First-principles data

crystal, symmetry, case, functional, remark, calculated bandgap energy [eV], experiment
Sn2Se3Te, Pmn21, "2D slab, 2 layers", LDA, doubtful: the gap is so narrow that the bands may be crossed or inverted, 0.0, -
Cd2BaRb2Se2S2, Cm, -, r2SCAN, -, 1.9, -
Al4RhNiIr, Amm2, -, optB88-vdW, -, 0.0, -
(110) AlSc5Mg4 surface, P4/mmm, 7.4 Å film, HSE06, -, 0.0, -
(10-10) In3Pt2Ca3 surface, P-62m, 6.4 Å film, vdW-DF-cx, -, 0.0, -
WSnS2Te2, Cm, -, optB88-vdW, -, 0.0, -
(101) anti-rutile Ti2N surface, -, 5.1 Å film, PBEsol, -, 0.0, -
YbCs2Br4, I4/mmm, -, DD-r²SCANH, 4f levels left out, 7.2, -
Ga3Rh, P42/mnm, -, N12, -, 0.0, -
(110) Cu2PtCo2 surface, Immm, 4.2 Å film, r2SCAN, -, 0.0, -
Bi2Te2S, C2/m, -, HSE06+D3, -, 0.7, "Bi2Te2S (R-3m): band gap = 0.22 eV (polycrystal, from the Seebeck coefficient against temperature)"
Au9Mg2, C2/m, -, MS1, -, 0.0, -
(010) Al2IrHf surface, Cmcm, 14.3 Å film, HSE06, -, 0.0, -
(110) Mn3CrV4 surface, P4/mmm, 8.0 Å film, r2SCAN, -, 0.0, -
(10-10) Pt5Fe surface, P-62m, 16.5 Å film, HSE03, -, 0.0, -
Mo2S3Se, Pmc21, "2D slab, 3 layers", rVV10, -, 0.5, "Mo2S3Se (alloy, P63/mmc): optical gap = 1.79 eV (1 layer, photoluminescence)"